Simulation summary

- Al4ZrGeO10 (Amm2): PBEsol volume 10.6 Å³/atom
- SnPt3S4Se4 (P3m1), at p = 0.5 GPa: rev-vdW-DF2 volume 20.4 Å³/atom
- Rb2HfClBr5 (I4mm): PET-OMAD-S (machine-learned potential) volume 32.4 Å³/atom
- Zn8AlGa (C2/m), -1% biaxial strain in the (001) plane: PBEsol volume 14.5 Å³/atom
- Sc2TaC2 (C2/c): HSE06 volume 14.5 Å³/atom
- RuGe (Pnma): PET-MAD-S 1.6 (machine-learned potential) volume 14.8 Å³/atom
- C10H24Cu2N4O8 (P-1), at 1 GPa: rVV10 (remark: not the ground state; doubtful) volume 8.1 Å³/atom; vs expt.: C10H24Cu2N4O8 (P-1) at ambient pressure: volume = 8.57 Å³/atom (123 K, diffraction)
- SiC2N4 (Pn-3m): PBEsol+D3(BJ) volume 21.1 Å³/atom
- C6H4N2O4 (P21/c), at p = 1.5 GPa: rVV10 volume 9.4 Å³/atom; vs expt.: C6H4N2O4 (P21/c) at ambient pressure: volume = 10.42 Å³/atom (diffraction)
- Sr2MnO3 (C2/c), +1% biaxial strain in the (001) plane: PBEsol (remark: not the ground state) volume 15.4 Å³/atom
- Y2ScInSb4 (I-4m2): PET-MAD-S 1.6 (machine-learned potential) volume 28.8 Å³/atom
- CsHAs2MoO9 (P21/c): PBEsol volume 16.8 Å³/atom
- VTe (Cmcm), ε_[100] = -1.2%, uniaxial: PBEsol volume 20.7 Å³/atom; vs expt.: unstrained VTe (P63/mmc): volume = 20.61 Å³/atom (diffraction)
- In2AlN2As (P3m1), (0001) plane strained biaxially by +1%: PBEsol volume 17.6 Å³/atom
- Ni6Al5Sn (Cmmm): r2SCAN+rVV10 volume 12.3 Å³/atom
- B2Al2NP3 (P3m1), +0.5% uniaxial strain along [11-20]: PBEsol volume 13.4 Å³/atom
- Y2RuZnC (P4/mmm), (100) plane strained biaxially by +2%: r²SCAN volume 19.6 Å³/atom
- Ni2CuIn2 (P-3m1), (0001) plane strained biaxially by +3%: MACE-MPA-0 (machine-learned potential) volume 17.1 Å³/atom
- Sc2ZnSb4 (P-4m2), +1.6% biaxial strain in the (001) plane: PET-MAD-S 1.6 (machine-learned potential) volume 24.3 Å³/atom
- CdTl4P4Se (R3m), +1.2% uniaxial strain along [1-100]: SevenNet-0+D3(BJ) (machine-learned potential) volume 28.1 Å³/atom
- MnPdP (Pmmn), up-up-down-down magnetic structure: LDA volume 12.5 Å³/atom
- TlPtBiO6 (P312): PET-MAD-S 1.6 (machine-learned potential) volume 13.2 Å³/atom
- Cd2Hg2SeTe3 (Amm2): PBEsol volume 33.0 Å³/atom
- Hf2Zr2Se7Te (Pm), ε_[100] = +0.75%, uniaxial: BEEF-vdW volume 28.5 Å³/atom
- Ti5Rh3 (Im-3m): PBEsol volume 14.6 Å³/atom
- CdGe2 (R-3m): PET-OMat-S (machine-learned potential) volume 23.4 Å³/atom
- AgPtCuAl5 (P4mm), ε_[001] = -1.5%, uniaxial: r²SCAN volume 14.9 Å³/atom
- InGaAl2O6 (Cm): SevenNet-0 (machine-learned potential) (remark: doubtful: it relaxed to a cell whose proportions differ from the given one's by over 8%) volume 11.0 Å³/atom
- AgAuSnO2 (C2/c): r²SCAN volume 16.9 Å³/atom
- SrAg2GeS2Se2 (P1), -3% biaxial strain in the (010) plane: PBEsol volume 22.9 Å³/atom
- NbO (P4/nmm): OFR2 volume 11.4 Å³/atom; vs expt.: NbO (Pm-3m): volume = 12.44 Å³/atom (diffraction)
- trigonal BaSi2 (P-3m1), -0.75% biaxial strain in the (11-20) plane: MS1 volume 25.4 Å³/atom; vs expt.: unstrained BaSi2 (P-3m1): volume = 25.20 Å³/atom (diffraction)